DFT results

* AlKTe2 (I-42d, tetragonal): DFT-HSE06 calculated electronic band gap 2.97 eV
* SrMg2RuH8 (P-3m1): DFT-HSE06 calculated electronic band gap 3.83 eV
* half-Heusler MgAuSn (F-43m): DFT-PBEsol calculated electronic band gap 0.00 eV
* Na2CO3 (C2/c, monoclinic): DFT-r2SCAN calculated electronic band gap 4.94 eV
* tetragonal Pb2CsCl5 (I4/mcm, tetragonal): DD-RSH-CAM with spin-orbit coupling calculated electronic band gap 5.19 eV [experimental value: optical gap 4.27 eV (from a direct Tauc plot, at an unstated temperature, by optical absorption, on a thin single-crystal plate)]
* LiTaSiO5 (Cc): PBE0 calculated electronic band gap 6.31 eV
* BiLiRb4Se (R3m, rhombohedral): DFT-HSE06 calculated electronic band gap 0.41 eV
* Al2CaO4-II: DFT-r2SCAN calculated electronic band gap 5.25 eV
* RbLiCl2 (Cmcm): DFT-HSE06 calculated electronic band gap 6.55 eV
* IrSbTe (P2_13, cubic): DFT-r2SCAN calculated electronic band gap 0.92 eV
* ZnLa2BaS5 (I4/mcm, tetragonal): DFT-r2SCAN calculated electronic band gap 1.86 eV
* GaInZnO4 (P2/m, monoclinic): DFT-HSE06 calculated electronic band gap 3.02 eV [experimental value: GaInZnO4 (phase not stated): band gap 3.4 eV]
* NaMgH3 (Pnma): DFT-HSE06 calculated electronic band gap 4.53 eV
* Al2BiTe2 (P-3m1, trigonal): DFT-HSE06 calculated electronic band gap 0.48 eV
* YCaAs2 (R-3m, rhombohedral): DFT-r2SCAN calculated electronic band gap 0.00 eV
* K2SiTe3 (P-1): DFT-r2SCAN calculated electronic band gap 1.57 eV
* Be2ThC2 (P-3m1, trigonal): HSE06+D3 calculated electronic band gap 0.64 eV
* MgBi2Te4 (R-3m, rhombohedral): DFT-HSE06 calculated electronic band gap 1.02 eV
* GaRu3SiP (P2_12_12_1, orthorhombic): DFT-r2SCAN calculated electronic band gap 0.18 eV
* HgTaO3 (P-31m): DD-RSH-CAM with spin-orbit coupling calculated electronic band gap 4.29 eV
* NaKH2 (I4_1/amd, tetragonal): rev-vdW-DF2 calculated electronic band gap 3.27 eV
* BeLi2H4 (I-4, tetragonal): DFT-HSE06 calculated electronic band gap 5.62 eV
* CsSnSb (Imm2): DFT-HSE06 calculated electronic band gap 1.20 eV
* GaTi4C3 (R-3m, rhombohedral): DFT-r2SCAN calculated electronic band gap 0.00 eV
* TaP (Fm-3m, cubic), non-spin-polarized: DFT-r2SCAN calculated electronic band gap 0.00 eV [experimental value: TaP (I41md): band gap 0 eV (metallic, no gap)]
* Li2PdF6 (P-31m): DFT-HSE06 calculated electronic band gap 4.04 eV
* AlIn3Se4 (R3m, rhombohedral): DFT-HSE06 calculated electronic band gap 1.42 eV
* KDyTi2O6 (Pmc21): DFT-r2SCAN (remark: 4f levels left out) calculated electronic band gap 3.02 eV
* TlAuHfTe3 (P21/m): DFT-HSE06 calculated electronic band gap 0.83 eV
* Y2AsTe (P6_3/mmc, hexagonal): DFT-r2SCAN calculated electronic band gap 0.00 eV
* cubic CsSnI3 (Pm-3m): r2SCAN+rVV10 calculated electronic band gap 0.28 eV
* Li2HPO4 (Pmn2_1, orthorhombic): DFT-PBEsol calculated electronic band gap 5.25 eV